Experimentally, Y3NiAl3Ge2 (P-62m) has a volume of 19.31 Å³/atom (diffraction). We ran r2SCAN on hexagonal Y3NiAl3Ge2 in No. 189 and found that its volume is 19.3 A^3/atom.
We ran DD-r2SCANH with spin-orbit coupling on BaHfSi3O9 in P-6c2 and found that its theoretical band-gap energy is 8.42 eV.
We ran r2SCAN+rVV10 on an orthorhombic Sr2Sn(001) slab in No. 62 and found that its E_surf is 0.67 J/m².
When the (111) surface of ZrV47N24 in Cm is calculated with r2SCAN, the E_surf is 2.81 J/m².
When triclinic BaSr3Ca4Co4(PO4)8 in No. 1 is calculated with r2SCAN+U, the largest atomic magnetic moment is 2.59 μ_B, the spontaneous magnetization is 0.00 T and the energetic preference for ferromagnetism over the lowest-lying alternative ordering is -2 meV per magnetic atom.
When monoclinic PdSiS3 in No. 12 is calculated with r2SCAN+rVV10, the compression modulus is 28 GPa.
We ran RPA, on RPBE's structures on a L12 TaRh3(111) slab (sites: 1) and found that its H2O adsorption energy (RPA) is -0.72 eV, its NH3 adsorption energy (RPA) is -1.04 eV and its random-phase approximation (RPA) relative adsorption energy ΔE_ad(H2O) − ΔE_ad(NH3) is 0.31 eV.
When the (100) surface of NiGeO2 in P21/c is calculated with r2SCAN+U, the E_surf is 0.07 J/m².
We ran r2SCAN on cubic TaCu63 in No. 225 and found that its ΔE_f is 0.02 eV/atom.
We ran r2SCAN on tetragonal ordered In0.5Al0.5Se in No. 140 and found that its calculated density is 4.84 g/cc, its ΔE vs. competing phases is -47 meV/atom, its cohesive energy (E_coh) is 3.61 eV/atom and its DOS at E_F is 0.06 per eV per atom.
We ran r2SCAN on neutral V_O in monoclinic AgAsO3 in No. 15 and found that its M_tot(with vacancy) − M_tot(pristine) is 0.00 μ_B.
When trigonal V2Ru3In in No. 164 is calculated with r2SCAN, the largest atomic magnetic moment is 0.62 μ_B, the spontaneous magnetization is 0.13 T, the magnitude of the spin polarization at the Fermi level is 95 % and the energetic preference for ferromagnetism over the lowest-lying alternative ordering is 7 meV per magnetic atom.
We ran r2SCAN on trigonal Sc2NbN3 in No. 164 and found that its elastic shear modulus is 174 GPa and its modulus of elasticity is 423 GPa.
We ran HSE06 on Zn2SnGeN4 in Pmn21 and found that its theoretical band-gap energy is 1.94 eV.
We ran r2SCAN on tetragonal ZnIn2SnP4 in No. 121 and found that its volume is 24.2 A^3/atom.
When a monoclinic Sr2(O2)F2(001) slab in No. 12 is calculated with r2SCAN, the E_surf is 0.32 J/m².
When kesterite-type Ag2ZnGeS4 (pair: Ag Zn) is calculated with PET-MAD scaled to r2SCAN, in a cluster expansion on structures that the potential relaxed and DFT didn't (remark: or higher), the T for full site disorder (MLIP-based CE, DFT-scaled) is 4000 K.
We ran r2SCAN+rVV10 on Ag2BeSiTe4 in I-42m and found that its ΔE_f is -0.11 eV/atom.
We ran r2SCAN on triclinic KNF5 in No. 2 and found that its ΔE_f is -1.16 eV/atom.
When monoclinic BaSrLuBiO6 in No. 4 is calculated with r2SCAN, the elastic shear modulus is 71 GPa and the modulus of elasticity is 180 GPa.
When chalcopyrite magnesium silicon arsenide (gap: HSE06, wavelength: 589, thickness: 500) is calculated with r2SCAN with independent particles and HSE06's gap, where absorption reaches 1 per μm (remark: 0.77 eV above the gap), the photon energy at which the absorption coefficient reaches 1 μm⁻¹ is 2.58 eV.
When triclinic Ag16Zn8TiSi7O32 in No. 1 is calculated with r2SCANh, the calculated density is 5.97 g/cc and the ΔE vs. competing phases is 11 meV/atom.
When the (023) surface of PbAl2S4 in Cccm is calculated with r2SCAN, the E_surf is 0.30 J/m².
We ran r2SCAN+D4 on an orthorhombic Te2SO7(120) slab in No. 31 and found that its E_surf is 0.45 J/m².